Simulation summary

compound; symmetry; method; result; observed
Zr6RhNi; No. 200; DFT (LDA); density of states within about 0.2 eV of the Fermi energy 1.167 states/eV per atom; -
MgZnPb2As4; No. 82; DFT-PBEsol; atomic volume 27.6 Å³/atom; -
wurtzite boron arsenide; -; DFT-PBEsol; "lowest zone-center optical phonon frequency (negative if imaginary) 130.2 cm-1; lattice thermal conductivity (κxx + κyy + κzz)/3 at 300 K 924.7 W/m-K; in-plane (⊥ c) lattice thermal conductivity at 300 K 988.1 W/m-K; lattice thermal conductivity parallel to c (300 K) 798.0 W/m-K; isotropic average of the lattice thermal conductivity tensor at 300 K in the absence of isotopic disorder 1049 W/m-K"; BAs (F-43m): thermal conductivity 2400 W/(m K) (295 K, nanosecond TDTR with no transducer), thermal conductivity 1000 W/(m K), thermal conductivity 1500 W/(m K) (295 K, nanosecond TDTR)
MgHgTeSe; No. 8; mBJ; theoretical electronic band gap 1.32 eV; -